Crystal, Symmetry, Method, Result, experiment
hafnium silicate, F-43m, PBEsol, polycrystalline shear modulus in the Voigt-Reuss-Hill approximation 22.20 GPa; Young's modulus (Voigt–Reuss–Hill average) 62.51 GPa; single-crystal elastic constant C11 132.4 GPa; single-crystal elastic constant C12 103.0 GPa; single-crystal elastic constant C44 29.26 GPa, "HfSiO4 (I41/amd): Young's modulus 297 GPa (powder, nanoindentation)"
anatase hafnium oxide, -, MACE-MPA-0+D3(BJ) (machine-learned potential), energy relative to the fluorite phase -9.98 meV atom⁻¹, -